First-principles data

We ran PBEsol on rhombohedral silver indium sulfide (space group R3m) and found that its mean atomic volume is 21.4 Å³ per atom. Experimentally, AgInS2 (R-3m) has a volume of 19.76 Å³/atom (diffraction).

We ran GFN1-xTB (tight binding) on InGa4As5 (space group Imm2) (+2% biaxial strain in the (001) plane) and found that its mean atomic volume is 24.6 Å³ per atom.

We ran MACE-MPA-0 (machine-learned potential) on hexagonal BaVSe3 (space group P63/mmc) (-1.5% biaxial strain in the (0001) plane) and found that its mean atomic volume is 24.4 Å³ per atom. Experiment gives unstrained BaVSe3 (P63/mmc) a volume of 24.87 Å³/atom (diffraction).

We ran GFN1-xTB (tight binding) on B20 cobalt monosilicide (space group P213) ((111) plane strained biaxially by +2.4%) and found that its mean atomic volume is 11.7 Å³ per atom.

When tetragonal ordered Cd0.5Zn0.5S (space group P-4m2) is calculated with PBE, the mean atomic volume is 22.9 Å³ per atom.

When Sc2O2Se (space group I4/mmm) is calculated with PBEsol, the mean atomic volume is 14.5 Å³ per atom.

We ran PBEsol on orthorhombic KLaTi2O6 (space group Amm2) ((001) plane strained biaxially by +0.5%) and found that its mean atomic volume is 11.8 Å³ per atom.

We ran PBE on Ti5SnC6 (space group C2/m) and found that its mean atomic volume is 10.7 Å³ per atom.

We ran revPBE on tetragonal ordered Sc0.8Al0.2N (space group I4/mmm) and found that its mean atomic volume is 11.2 Å³ per atom.

When CuPt-ordered InGaSb2 (space group R3m) is calculated with optB88-vdW, the mean atomic volume is 33.7 Å³ per atom.

When Ge7Si5 (space group R3) is calculated with PET-OMat-S (machine-learned potential), the mean atomic volume is 22.2 Å³ per atom.

When cubic RbO4I (space group F-43m) is calculated with PBE, the mean atomic volume is 26.0 Å³ per atom. When RbO4I (I41/a) is measured, the volume is 19.04 Å³/atom (diffraction).

We ran PBEsol on zeta-Fe2N-type ditungsten carbide and found that its mean atomic volume is 12.3 Å³ per atom.

When orthorhombic TiV2NbO8 (space group Pmmm) (at 10 gigapascals) is calculated with SevenNet-0 (machine-learned potential), the mean atomic volume is 10.6 Å³ per atom.

We ran PBE on TmFe6Ge4Si2 (space group Cmcm) and found that its mean atomic volume is 13.5 Å³ per atom.

We ran PBE+D3(BJ) on monoclinic Hf3S4Se2 (space group Cm) ((010) plane strained biaxially by +1%) and found that its mean atomic volume is 22.9 Å³ per atom.

When tetragonal PbZnTe2 (space group I4/mcm) (at 2 gigapascals) is calculated with r2SCAN+SOC, the mean atomic volume is 27.5 Å³ per atom.

We ran PBEsol on orthorhombic GaAl2P3 (space group Imm2) and found that its mean atomic volume is 20.4 Å³ per atom.

We ran PBE on cubic LaOs4As12 (space group Im-3) and found that its mean atomic volume is 18.9 Å³ per atom.

We ran PBE on WSe3 (space group P4/nmm) (remark: doubtful) and found that its mean atomic volume is 38.1 Å³ per atom.

When Cs2CdHgCl6 (space group Fm-3m) is calculated with WC, the mean atomic volume is 28.9 Å³ per atom.

When hexagonal Cs3IBr2 (space group P-6m2) is calculated with PBEsol+D3(BJ), the mean atomic volume is 46.2 Å³ per atom.

When tetragonal NaZnAs (space group P4/nmm) is calculated with PBEsol, the mean atomic volume is 20.0 Å³ per atom.

When PbMn4SeTe4 (space group R3m) is calculated with MACE-MPA-0 (machine-learned potential), the mean atomic volume is 33.7 Å³ per atom.

We ran PBEsol on orthorhombic ordered Ba0.5Sr0.5ZrO3 (space group Pmm2) (-1.5% axial strain in the [001] direction) and found that its mean atomic volume is 14.3 Å³ per atom.

When cubic lead iron tantalate (space group Fm-3m) (spin-unpolarized) is calculated with PBEsol, the mean atomic volume is 11.8 Å³ per atom.

When tetragonal ordered Hf0.25Zr0.5Ti0.25O2 (space group I-4) (+1% axial strain in the [001] direction) is calculated with PET-OMat-S (machine-learned potential), the mean atomic volume is 11.3 Å³ per atom.

When cubic AuMn (space group Pm-3m) is calculated with MACE-MPA-0 (machine-learned potential), the mean atomic volume is 16.6 Å³ per atom.

We ran PBE on K2As2SnS6 (space group P-3) and found that its mean atomic volume is 27.0 Å³ per atom. Measurements on K2As2SnS6 (P-3) find a volume of 25.59 Å³/atom (293 K, diffraction).

We ran PET-OMAD-S (machine-learned potential) on orthorhombic ordered LiTa0.5Nb0.5O3 (space group Amm2) ((100) plane strained biaxially by +1.5%) and found that its mean atomic volume is 14.1 Å³ per atom.

When trigonal GaAl2N3 (space group P3m1) is calculated with PET-OMAD-S (machine-learned potential), the mean atomic volume is 10.8 Å³ per atom.

When trigonal ordered CdS0.5Se0.5 (space group P3m1) (+1.5% axial strain in the [0001] direction) is calculated with Stillinger-Weber (force field), the mean atomic volume is 26.5 Å³ per atom.